Simulation summary

According to DFT (PBEsol), Tm3O4F (space group R-3m, #166) has a volume of 12.4 Å³ per atom.
At the r2SCAN+rVV10 level, cinnabar-type HgSe shows a volume of 26.1 Å³ per atom. In experiments on HgSe (F-43m), the volume is 27.98 Å³/atom (diffraction).
At the r2SCAN meta-GGA level, Ti3MgLa2Ba2O12 (space group R-3, #148) shows a volume of 12.5 Å³ per atom.
At the r2SCAN meta-GGA level, Ag2SiO3 (space group Cmc21, #36) shows a volume of 13.4 Å³ per atom. Experimentally, Ag2SiO3 (P212121) has a volume of 13.35 Å³/atom (diffraction).
According to HSE06 hybrid DFT, anti-bixbyite Cd3N2 (without spin polarization) has a volume of 15.9 Å³ per atom.
At the HSE06 hybrid DFT level, sillenite-type TiBi12O20 shows a volume of 16.3 Å³ per atom. When it is measured, the volume is 16.09 Å³/atom (293 K, diffraction).
At the r2SCAN+rVV10 level, Ga2InLi2Ge2As (space group P3m1, #156) shows a volume of 20.0 Å³ per atom.
At the HSE06 hybrid DFT level, AgAs2 (space group Pca21, #29) shows a volume of 23.4 Å³ per atom.
According to r2SCAN meta-GGA, AlGa4Ir3 (space group P-4n2, #118) has a volume of 15.0 Å³ per atom.
According to r2SCAN meta-GGA, Th5Sn3O (space group P63/mcm) has a volume of 26.8 Å³ per atom.
According to r2SCAN meta-GGA, MoNb2TiC4 (space group R-3m, #166) has a volume of 10.8 Å³ per atom.
According to r2SCAN+rVV10, CsOF8P (space group P-1, #2) has a volume of 15.0 Å³ per atom.